{"compound": "rubidium niobate (RbNbO3)", "space_group": "P4mm", "system": "(110)-oriented surface", "method": "r²SCAN", "ionization energy [eV]": 6.28}
{"compound": "Nb4C3", "space_group": "C2/c", "method": "r2SCAN+rVV10", "density [g/cm³]": 7.69, "energy above competing phases [meV/atom]": -2, "cohesive energy [eV/atom]": 7.87, "states at Fermi level [per eV per atom]": 0.38}
{"compound": "CdCs4Sb4As10", "space_group": "C2", "system": "(001)-oriented surface", "method": "r2SCAN+rVV10", "surface energy [J/m2]": 0.13}
{"compound": "Mg14SiTe16", "space_group": "Cmm2", "system": "interstitial Ag", "method": "r2SCAN+rVV10", "remark": "in a cell of 31 atoms", "volume that one added Ag atom takes up [Å³]": 23.9}
{"compound": "ReGaO5", "space_group": "P2_12_12_1", "method": "r²SCAN", "shear modulus [GPa]": 13, "Young's modulus [GPa]": 32}
{"compound": "ZnMg2BN3", "space_group": "P6_3/mmc", "method": "r²SCAN", "calculated band gap [eV]": 1.27}
{"compound": "Nb4N5", "space_group": "I4/m", "system": "(001) surface", "method": "r²SCAN", "remark": "on (001), N next to Nb, H to N and Nb", "barrier to splitting adsorbed NH3 in r2SCAN [eV]": 0.68, "transition-state energy for splitting NH3 in r2SCAN [eV]": -0.27}
{"compound": "Fe5Pt3", "space_group": "P4/mmm", "method": "r²SCAN", "volume [Å³/atom]": 13.2}
{"compound": "Ba2Be2ZrO6", "space_group": "C2/m", "method": "r²SCAN", "calculated band gap [eV]": 4.91}
{"compound": "GaBe2CuTe4", "space_group": "I-4", "method": "HSE06 with spin-orbit coupling", "excess of the least direct gap over the band gap by HSE06 with spin-orbit coupling [eV]": 0.25, "narrowing of HSE06's band gap by spin-orbit coupling [eV]": 0.27}
{"compound": "Mg4Sr9Sb9", "space_group": "Pbam", "method": "r2SCAN, harmonic", "lowest optical phonon at Γ (negative if imaginary) by r2SCAN [cm⁻¹]": 23, "highest phonon at Γ without the LO shift by r2SCAN [cm⁻¹]": 258, "lowest phonon among the waves that double the cell (negative if imaginary) by r2SCAN [cm⁻¹]": 14, "most imaginary phonon (negative, or 0 if there is none) by r2SCAN [cm⁻¹]": 0, "top of the phonon spectrum by r2SCAN [cm⁻¹]": 265, "mean phonon frequency by r2SCAN [cm⁻¹]": 117}
{"compound": "MgBe4N3", "space_group": "P-3m1", "method": "HSE06", "calculated least direct gap [eV]": 1.47}
{"compound": "dicalcium silicide (Ca2Si)", "space_group": "P6_3/mmc", "method": "HSE06+D3", "energy of formation [eV/atom]": 0.01, "expt.": "Ca2Si (Pnma): formation enthalpy = -168 kJ/mol (powder, 298 K, Knudsen effusion mass spectrometry and microbalance)"}
{"compound": "In2Mg3Cl8", "space_group": "R-3m", "method": "r2SCAN+rVV10, with faces that a learned potential relaxed and DFT didn't", "formation energy of a 5 nm particle, from slabs that a learned potential relaxed and DFT didn't [eV per atom]": -1.774}
{"compound": "iron diboride (FeB2)", "space_group": "Pmmn", "method": "r²SCAN", "largest atomic moment [μB]": 0.46, "magnetisation [T]": 0.00, "size of the spin polarisation at Fermi level [%]": 0.00, "lead of parallel spins over the best other order [meV per magnetic atom]": -14}
{"compound": "Mg5Ag4Na6Si5O20", "space_group": "I-4", "method": "r2SCAN+rVV10", "net moment [μB/atom]": 0.00}